## InN<sub>2</sub>Sc (P3m1)
revPBE results
calculated electronic band gap: 1.4 eV

## Sc3InYN5 (R3m)
DFT (PBE) results
calculated electronic band gap: 0.5 eV

## tetragonal PbTiO3 (P4mm)
HSEsol results
calculated electronic band gap: 3.2 eV

## zinc blende BeO, -0.8% biaxial strain in the (111) plane
WC results
calculated electronic band gap: 6.7 eV
measured: unstrained BeO (wurtzite, P63mc): band gap = 10.6 eV